DFT results

According to DFT-HSE06, YAuSe$_{2}$ (C2/m, no. 12) has an aggregate shear-wave velocity V$_{S}$ of 1.299 km/s and a θ$_{D}$ from the mean sound velocity of 140.1 K.
According to DSH, B$_{4}$PAsSb$_{2}$ (R3m, no. 160) (uniaxially strained by +0.5% along [11-20]) has a calculated E$_{gap}$ of 1.04 eV.
At the DFT-PBEsol level, AgMg$_{2}$AlS$_{4}$ (I-42m, no. 121) shows a hole eff. mass (directional harmonic avg.) of 1.796 m0, a modulus of rigidity (Hill average) of 19.46 GPa, an isotropic Young's modulus in the Voigt–Reuss–Hill (VRH) scheme of 53.05 GPa, a second-order elastic constant C$_{11}$ of 81.36 GPa and a second-order elastic constant C$_{12}$ of 58.06 GPa.
According to PET-OMAD-S (machine-learned potential), AlGaSe$_{5}$ (I-4, no. 82) (at a pressure of 1 GPa) has a V/N of 22.8 Å^3/atom.
According to CHGNet 0.3.0 (machine-learned potential), Ti$_{2}$ZnN MAX phase (remark: without LO-TO splitting) has a top zone-centre optical mode of 355 1/cm.
According to DFT-HSE06, ScSbNi2O6 (R3) (-1% biaxial strain in the (11-20) plane) (remark: not the ground state) has a magnetic moment per atom of 0.40 μB per atom.
According to optB88-vdW, LiCuZnSnS$_{2}$Se$_{2}$ (P1, no. 1) has a V/N of 22.8 Å^3/atom.
At the DFT-r2SCAN level, Sc$_{2}$WMo (P4mm, no. 99) shows a phonon-induced electrical resistivity parallel to the basal plane at 300 K of 15.16 uOhm cm, a phonon-limited resistivity along the c axis at 300 K of 42.40 uOhm cm, an electron-phonon mass enhancement parameter λ of 0.237 and an electron MFP at 300 K of 8.161 nm.
At the DFT-HSE06 level, SrAsH (P21/m) shows a V/N of 22.4 Å^3/atom.
At the DFT-PBEsol level, CsBrF (I4/mmm, no. 139) shows a lowest q = 0 optical phonon frequency ν$_{opt}$ (minus sign if imaginary) of 34.27 1/cm.
According to DFT-HSE06, RbHgP (P4/nmm, no. 129) has a calculated E$_{gap}$ of 0.00 eV.
At the DD-PBE0 level, TeS2 (R-3m) (-2% biaxial strain in the (0001) plane) shows a calculated min. direct gap of 1.008 eV.
At the DFT-HSE06 level, SrHfPd$_{2}$ (P4/mmm, no. 123) shows a DOS within ~0.2 eV of E$_{F}$ of 0.449 states/eV per atom, an average v$_{F}$ of 5.246 10⁵ m/s, a modulus of rigidity (Hill average) of 32.61 GPa, an isotropic Young's modulus in the Voigt–Reuss–Hill (VRH) scheme of 85.79 GPa, a second-order elastic constant C$_{11}$ of 143.8 GPa and a second-order elastic constant C$_{12}$ of 56.00 GPa.
When unstrained BN (F-43m) is measured, the volume is 5.91 Å³/atom (diffraction). According to PET-OMat-S (machine-learned potential), wurtzite BN (biaxial ε$_{∥}$ = -1%, (11-20) plane) has a V/N of 5.9 Å^3/atom.
According to SG4, Sc$_{2}$ZnAl (P4/mmm, no. 123) has a calculated E$_{gap}$ of 0.00 eV.
At the DFT-r2SCAN level, CaYPS (R3m, no. 160) shows a hole eff. mass (directional harmonic avg.) of 0.480 m0.
At the LDA+U level, NiO (R-3m, no. 166) (uniaxially strained by -2.25% along [11-20]) shows a magnetic moment per atom of 0.00 μB per atom.
According to DFT-PBEsol, Lu4CNO2 (I4/mmm) has a DOS within ~0.2 eV of E$_{F}$ of 0.164 states/eV per atom, a modulus of rigidity (Hill average) of 135.6 GPa, an isotropic Young's modulus in the Voigt–Reuss–Hill (VRH) scheme of 322.5 GPa, a second-order elastic constant C$_{11}$ of 376.6 GPa, a second-order elastic constant C$_{12}$ of 68.23 GPa and a second-order elastic constant C$_{13}$ of 65.48 GPa.
At the MS1 level, YHgO$_{6}$I (P312, no. 149) shows a calculated E$_{gap}$ of 1.60 eV.
According to DFT-PBEsol, Zr$_{2}$MoRh (Fm-3m, no. 225) has a V/N of 17.4 Å^3/atom.
According to N12, Cs$_{3}$AuBr$_{2}$ (I4/mmm, no. 139) has a calculated min. direct gap of 2.850 eV.
At the DFT-HSE06 level, MnPd$_{2}$Ga (Fm-3m, no. 225) shows a magnetic moment per atom of 1.15 μB per atom.
At the PET-OMAD-S (machine-learned potential) level, Ti$_{2}$TaAl$_{3}$ (P-3m1, no. 164) shows a B$_{0}$ of 120 GPa.
According to rVV10, Bi$_{3}$SbSe$_{6}$ (R3m, no. 160) has a V/N of 29.5 Å^3/atom.
According to r2SCAN+SOC, Mg$_{4}$Sn$_{3}$GeSb$_{8}$ (P1, no. 1) (remark: doubtful: it includes the strain energy of another functional's geometry) has a formation energy of -0.19 eV/atom.
According to DFT-PBEsol, RuCoNiAl$_{3}$ (P4mm, no. 99) (biaxial ε$_{∥}$ = -1%, (001) plane) has a DOS within ~0.2 eV of E$_{F}$ of 0.394 states/eV per atom, a directionally averaged bare plasma frequency of 4.075 eV, an ab-plane unscreened plasma frequency of 4.354 eV, an orientation-averaged ρλ product of 15.65 10⁻¹⁶ Ω m², a bulk resistivity × MFP, basal plane of 13.29 10⁻¹⁶ Ω m² and a ρ$_{0}$ × λ (∥ c) of 24.24 10⁻¹⁶ Ω m².
At the DFT-HSE06 level, GaAl$_{3}$N$_{3}$P (Amm2, no. 38) shows a conduction-band effective mass of 0.27 m0.
According to AM05, TaCo$_{2}$B$_{2}$ (I4/mmm, no. 139) has a formation energy of -0.64 eV/atom.
At the PET-OMat-S (machine-learned potential) level, Si$_{5}$GeSn$_{4}$ (I-4m2, no. 119) shows a lowest q = 0 optical phonon frequency ν$_{opt}$ (minus sign if imaginary) of 57.10 1/cm.
At the DFT-HSE06 level, CsNaIn$_{2}$O$_{2}$ (Cm, no. 8) (remark: without LO-TO splitting) shows a top zone-centre optical mode of 415 1/cm.
According to r2SCAN-L, CaCu (Cmcm) has a V/N of 23.6 Å^3/atom.
According to DFT-r2SCAN, CaTlInBr$_{3}$Cl (Cm, no. 8) has a ⟨ε$_{∞}$⟩ of 3.691 and a polarization-averaged long-wavelength refractive index of 1.921.